Computed values

ordered Ta0.5Nb0.5VSi2 in Pmmm, #47 (at 4 GPa) was studied in PBEsol, where its volume equals 13.8 Å³ per atom.

Within PET-MAD-S 1.6 (machine-learned potential), octalithium plumbate in R-3, #148 is found to have a volume of 9.2 Å³ per atom. Measurements on it find a volume of 9.24 Å³/atom (diffraction).